First-principles data

formula; symmetry; system; measured; functional; remark; cell volume per atom [Å³/atom]
Mg-Zr-Ir-Ni compound MgZrIrNi; F4̄3m; -; -; rSCAN; -; 15.7
Fe-Ni compound Fe₅Ni; P4/mmm; -; -; HISS; not the ground state; 12.4
Al₃InP₃As; R3m; -; -; SCAN+rVV10; -; 22.1
Nb-Pt compound NbPt; P4/mmm; -; -; MACE-MPA-0 (machine-learned potential); -; 16.5
Ba3Mg2CdO6; C2; -; -; MACE-MPA-0+D3(BJ) (machine-learned potential); -; 18.0
HgZnSeTe; P3m1; -; -; r2SCAN; -; 29.0
AuCu2Zn; P4/mmm; -; -; PET-OMAD-S (machine-learned potential); -; 13.3
Ba2Se3; P-1; -; -; r2SCAN; -; 34.3
CuAsTe; Pnma; -; -; LDA; -; 23.9
iridium ruthenium platinum oxide IrRuPt₂O₈; Immm; -; -; r2SCAN; -; 10.8
Cd-Rh-Pd-Zn compound CdRhPdZn; F4̄3m; -; -; r2SCAN+rVV10; -; 14.9
BaCrF6; R-3m; -1% biaxial strain in the (0001) plane; unstrained BaCrF6 (R-3m): volume = 13.83 Å³/atom (diffraction); PBEsol; -; 13.5
potassium hafnium hydride K₂HfH₆; P6̄2m; -; -; PBEsol; -; 12.2
Fe-Pd compound FePd₃; P4/mmm; -; -; r2SCAN-L; -; 14.6
SnGeSe₄; C2/m; -; -; LDA; -; 23.1
cesium rubidium palladium chloride CsRbPdCl₄; Pmmm; -; -; HSE06; -; 36.3
lanthanum scandium selenide LaScSe₂; R3m; -; -; HISS; -; 24.2
Ba-Sc-Mg compound BaSc₂Mg; Fm3̄m; -; -; r2SCAN; -; 29.3
calcium ruthenium cobalt silicide CaRuCoSi₂; I4̄m2; -; -; PBEsol; -; 15.6
rubidium silver iodide Rb₃Ag₂I₅; Immm; -; -; PBEsol; -; 37.8
calcium lead chloride CaPbCl₄; P4/mmm; -; -; LDA; -; 24.8
Ta-Pd compound TaPd; P4/nmm; +1.5% biaxial strain in the (001) plane; -; r2SCAN; -; 16.6
LiHS; Ama2; -; volume = 15.90 Å³/atom (diffraction); optPBE-vdW; -; 15.9
strontium vanadium oxide Sr₂V₂O₇; C2/m; -; Sr2V2O7 (P41): volume = 14.50 Å³/atom (diffraction); vdW-DF2; -; 17.5